Simulation summary

formula; space group; system; theory; remark; result; lab value
MoTa7; Cmmm, no. 65; -; PET-OMat-S (machine-learned potential); without LO-TO splitting; highest optical phonon frequency at Γ 186 1/cm; -
PV; I41md, no. 109; -; DFT (PBEsol); -; E − E(NiAs-type) -13.07 meV atom⁻¹; -
CuIn2Pd3; P4/mmm, no. 123; -; HSE12s; -; lowest q = 0 optical phonon frequency ν_opt (minus sign if imaginary) 74.50 1/cm; -
MoTa; Fd-3m, no. 227; -; DFT-LDA; -; volume per atom 16 A^3/atom; -
Pb2SSe4TeZn4; Cm, no. 8; -; r2SCAN meta-GGA; -; volume per atom 28 A^3/atom; -
In5As4Sb; R3m; on the lattice of In5P4Sb; r2SCAN meta-GGA; without LO-TO splitting; highest optical phonon frequency at Γ 245 1/cm; -
Pb3S2Se4Sn3; P-3m1, no. 164; +0.75% uniaxial strain parallel to [1-100]; SG4; -; "E(ε) − E(0) 0.247 meV atom⁻¹; uniaxial stress (+ tensile, − compressive) 0.420 GPa"; -
As2B4PSb; R3m, no. 160; under biaxial strain of +1% in the (11-20) plane; HSE06 hybrid DFT; -; relative change in the (11-20) interplanar spacing -0.273 %; -
Ba2O6SeSr; Fm-3m, no. 225; -; mTASK; -; computed band gap 4.5 eV; -
cubic CsK2Sb; -; -; DFT (PBEsol); -; volume per atom 39 A^3/atom; -
HfN4NbTa2; Pmm2, no. 25; -; r2SCAN+SOC; -; DOS near EF (about ±0.2 eV) 0.417 states/eV per atom; -
MgPb2SSe2; Imm2, no. 44; -0.75% uniaxial strain parallel to [100]; optB88-vdW; -; "E(ε) − E(0) 0.263 meV atom⁻¹; uniaxial stress (+ tensile, − compressive) -0.516 GPa"; -
CoLuZn; Imma, no. 74; -; DFT (PBEsol); -; volume per atom 15 A^3/atom; -
TaNb3Au; Cm; -; MACE-MPA-0 (machine-learned potential); -; volume per atom 18 A^3/atom; -
Hg4SSeTe2; R3m; -; r2SCAN meta-GGA; -; "ρ 7.690 g/cc; avg. NN distance rNN 2.692 Å; a 4.469 Å; c-axis lattice parameter 43.77 Å; mean Hg-site bond distance (CN = 4) 2.740 Å"; -
F6LiRh; R-3, no. 148; -; BLYP; -; total magnetic moment per atom 0.3 μB/atom; -
AuPtY2; Amm2, no. 38; -; DFT (PBEsol); without LO-TO splitting; highest optical phonon frequency at Γ 174 1/cm; -
CrNi8V; P4/m, no. 83; -; r2SCAN meta-GGA; -; "DOS near EF (about ±0.4 eV) 1.288 states/eV per atom; highest Γ-point phonon frequency of the simulation cell 283.4 1/cm; mixing energy relative to VNi4 and CrNi4 in the I4/m structure -2.093 meV atom⁻¹"; -
C5MoSi3Ti; P3m1, no. 156; -; LAK; -; DOS near EF (about ±0.2 eV) 0.290 states/eV per atom; -
AlGaIn3N5; R3m, no. 160; -; PET-OMat-S (machine-learned potential); -; formation enthalpy -0.3 eV/atom; -
Cd2MgSe2Te; Immm, no. 71; -; HSE06 hybrid DFT; -; volume per atom 24 A^3/atom; -
LaPd4Au; Cmmm; -; HSE06 hybrid DFT; -; formation enthalpy -0.7 eV/atom; -
SrCuO2; Cmcm; +2.4% shear strain between [010] and [001]; r2SCAN meta-GGA; without LO-TO splitting; highest optical phonon frequency at Γ 578 1/cm; unstrained SrCuO2 (Cmcm): highest zone-centre phonon = 580 cm⁻¹ (single crystal, polarized far-infrared reflectivity fit)
Te4TiZr; P2/m, no. 10; +1.8% shear deformation between [010] and [100]; HSE06+D3(BJ); -; computed band gap 0.0 eV; -